Simulation summary

Formula, Symmetry, Case, Method, Remark, Result, expt.
orthorhombic NbTi intermetallic, Cmmm, -, PBEsol, -, ρ_calc 6.918 g/cm^3; average distance from each atom to its closest neighbor 2.797 angstrom; a-axis lattice constant 3.222 angstrom; unit-cell parameter b 4.586 angstrom; lattice parameter c 4.573 angstrom; avg. NN distance at the Ti site (14 neighbors) 2.985 angstrom, -
trigonal ZnCdSSe, P3m1, +1.2% (0001) biaxial strain, PBE+D3(BJ), -, elastic strain energy 2.196 meV/atom; average in-plane stress (tensile positive) 1.238 GPa, -
rhombohedral ZnIn₅ intermetallic, R32, "biaxially strained by +1% in the (0001) plane, cell otherwise fixed", r2SCAN, -, electronic DOS in a window of about ±0.2 eV centered on the Fermi energy 0.442 states/eV per atom; average in-plane stress (tensile positive) 0.883 GPa, -
m-ZrO₂, -, -, HSE06@PBE, -, calculated smallest direct gap 5.748 eV, "smallest direct gap = 5.3 eV (monoclinic, electron energy loss spectroscopy)"
cubic Ta₂MoHg intermetallic, Fm3̄m, under 12 GPa, PET-OMat-S (machine-learned potential), -, mean atomic volume 17.1 Å^3/atom, -
Fe7Pt, Cmmm, on the lattice of Fe7Co, optB88-vdW, -, magnetic moment per atom 1.99 Bohr magnetons per atom, -
InAlN2, Cm, -, vdW-DF-cx, -, calculated E_gap 1.21 eV, "Al0.5In0.5N (alloy, wurtzite, P63mc): optical gap = 2.56 eV (film, sputtered on sapphire, degenerate n-type 10^20-10^21 cm-3, Burstein-Moss shifted)"
C1b CoMnSb, -, -, LDA, doubtful, electronic DOS in a window of about ±0.2 eV centered on the Fermi energy 1.263 states/eV per atom; spin polarization around the Fermi energy -46.63 %, -